Formula  Symmetry  Case  Functional  Remark  Cell volume per atom [A^3/atom]  observed
Mg2ZnO3  I4/mmm, No. 139  -  GGA-PBEsol  -  9.5  -
Co4N  Pm-3m  +2.4% biaxial strain in the (001) plane  GGA-PBEsol  -  10.2  -
dehydroxylated pyrophyllite (Al2Si4O11)  P-1, No. 2  +1.5% biaxial strain in the (001) plane  r²SCAN+D3(BJ)  -  13.2  unstrained Al2Si4O11 (P-1): volume 13.06 Å³/atom (diffraction)
Ba2ZrMnO6  Fm-3m  -  r²SCAN  not the ground state  13.2  -
Ta2WSiC4  P3m1, No. 156  -  GGA-PBEsol  -  12.7  -
PbCdSn2Sb4  I-4, No. 82  -0.8% biaxial strain in the (001) plane  r²SCAN  -  37.9  -
Ta5Mo  Cmmm  -  HSE  -  17.6  -
Ga4Al3As3Sb4  R3m  -  r²SCAN+D3(BJ)  -  26.0  -
MgC2  P42/mnm, No. 136  +1.6% biaxial strain in the (110) plane  MACE-MPA-0 (machine-learned potential)  -  13.1  -
Sc2S2Se  Immm  +1% uniaxial strain along [001]  PET-MAD-S 1.6 (machine-learned potential)  -  23.1  -
rock salt SrO  Fm-3m, No. 225  +0.75% uniaxial strain along [001]  rigid-ion Morse (force field)  -  17.1  unstrained SrO (Fm-3m): volume 14.99 Å³/atom (diffraction)
CsKCd2As2  C2/m, No. 12  -  r²SCAN  -  32.5  -